DFT (r2SCAN) run on MgFeRhS4 [Imma] finished: net spin moment = 0.00 Bohr magnetons per atom
r2SCAN+U run on tetragonal Tl2CoPdF6 [#123] finished: max. atomic moment = 2.58 Bohr magnetons, saturation magnetic polarisation J_s = 0.00 T, FM stabilisation energy against the most favourable competing order = -181 meV per magnetic atom
DFT (r2SCAN) run on monoclinic Th2NbVS6 [#14] finished: max. atomic moment = 2.10 Bohr magnetons, saturation magnetic polarisation J_s = 0.00 T, unsigned degree of spin polarisation at E_F = 24 %, FM stabilisation energy against the most favourable competing order = -140.7 meV per magnetic atom
DFT (r2SCAN) run on Sr12(O2)13 [P-1] finished: formation energy from the elements = -1.96 eV atom⁻¹
DFT (r2SCAN) run on tetragonal Li2BeGeO4 [#82] finished: volumetric mass density = 3.56 g/cm3, ΔE vs. competing phases = 18 meV/atom, atomization energy per atom = 5.13 eV atom⁻¹
r2SCAN+rVV10 run on trigonal NaSc2I6 [#143] finished: net spin moment = 0.00 Bohr magnetons per atom
DFT (r2SCAN) run on orthorhombic Rb2FeVO5 [#19] finished: net spin moment = 0.00 Bohr magnetons per atom
r2SCAN+rVV10 run on Eu2SiO4 [C2221] finished: max. atomic moment = 6.76 Bohr magnetons, saturation magnetic polarisation J_s = 1.64 T, FM stabilisation energy against the most favourable competing order = 9 meV per magnetic atom [experiment: Eu2SiO4 (P21/c): ordered moment = 6.36 μB (for Eu, saturation magnetization per Eu ion); Eu2SiO4 (orthorhombic, Pnma): saturation moment per atom = 1.86 μB (single crystal, 0 K)]
r2SCAN+rVV10 run on Cs4K2Ni2O7 [P-1] finished: formation energy from the elements = -1.31 eV atom⁻¹
DFT (r2SCAN) run on hexagonal YCo3NiCu [#187] finished: net spin moment = 0.79 Bohr magnetons per atom
DFT (r2SCAN) run on hexagonal Zr5Ir3 [#193] finished: formation energy from the elements = -0.82 eV atom⁻¹
DFT (r2SCAN) run on CaHg2Al2 [I4/mmm], no spin finished: volumetric mass density = 7.45 g/cm3, atomization energy per atom = 2.36 eV atom⁻¹, density of states at the Fermi level = 0.34 per eV per atom
hybrid DFT (HSE06) run on rhombohedral LaBiTe3 [#160] finished: calculated minimum direct energy gap = 1.36 eV
r2SCAN+D4 run on Ag2S [P4212] finished: net spin moment = 0.00 Bohr magnetons per atom
DFT (r2SCAN) run on tetragonal CmVO4 [#141] finished: formation energy from the elements = -3.17 eV atom⁻¹
r2SCAN+rVV10 run on rhombohedral CsSrCl3 [#167] finished: formation energy from the elements = -2.69 eV atom⁻¹
r2SCAN+D4 run on rhombohedral AcBr3 [#148] finished: net spin moment = 0.00 Bohr magnetons per atom
DFT (r2SCAN) run on Ba2ZnAs2 [Ibam] finished: net spin moment = 0.00 Bohr magnetons per atom
r2SCAN+U run on monoclinic MnPO4 [#15] finished: volumetric mass density = 3.76 g/cm3 [experiment: MnPO4 (purpurite, Pnma): density = 3.4 g/cm³]
r2SCAN+rVV10 run on delafossite-type CuNbN2 finished: formation energy from the elements = -0.62 eV atom⁻¹
r2SCAN+U run on monoclinic EuCr2O4 [#11] finished: max. atomic moment = 6.61 Bohr magnetons, saturation magnetic polarisation J_s = 0.00 T, FM stabilisation energy against the most favourable competing order = -37 meV per magnetic atom
DFT (r2SCAN) run on cubic Eu2RuH6 [#225] finished: V/N = 11.6 Å3/atom
r2SCAN+rVV10 run on rhombohedral ordered Cs1.5Rb0.5O [#160] finished: K_0 = 14 GPa
hybrid DFT (HSE06) run on triclinic SbSe7I [#2] finished: calculated minimum direct energy gap = 1.69 eV
hybrid DFT (HSE06) run on triclinic Li2SrMgF6 [#1] finished: calculated VBM–CBM gap = 9.04 eV
HSE06+D3 run on cinnabar (HgS) [#152] finished: net spin moment = 0.00 Bohr magnetons per atom
r2SCAN+rVV10 run on rhombohedral MnV3O6 [#146] finished: net spin moment = 0.00 Bohr magnetons per atom
r2SCAN+rVV10 run on monoclinic Fe2HfBr10 [#12] finished: V/N = 28.6 Å3/atom
r2SCAN+rVV10 run on cubic Cs3PdSb [#217] finished: net spin moment = 0.00 Bohr magnetons per atom
DFT (r2SCAN) run on orthorhombic GdHfRu6B4 [#47] finished: calculated VBM–CBM gap = 0.00 eV
a fit to the RPA's screening (on r2SCAN's bands) run on Sn3Se2Br2 [C2/m] finished: range-separation parameter of the model dielectric function = 1.15 Å⁻¹
DFT (r2SCAN) run on cubic HfTi2H4 [#227] finished: volumetric mass density = 7.06 g/cm3, ΔE vs. competing phases = -15 meV/atom, atomization energy per atom = 4.08 eV atom⁻¹, density of states at the Fermi level = 0.06 per eV per atom